molybdenum monocarbide (MoC) (space group P6_3/mmc) was studied in PBE (remark: doubtful), where its ⟨v_F⟩ equals 3.589 10⁵ m/s. Measurements on BaSi2 (P-3m1) find a volume of 25.20 Å³/atom (diffraction). Within rVV10, SrSi2-type barium disilicide is found to have a volume of 26.0 Å³/atom. Li2NbTaO6 (space group R-3) was studied in PBE, where its volume equals 10.9 Å³/atom. Within LDA, ditantalum boride (Ta2B) (space group I4/mcm) is found to have a density of states within about 0.2 eV of the Fermi energy of 0.482 states/eV per atom.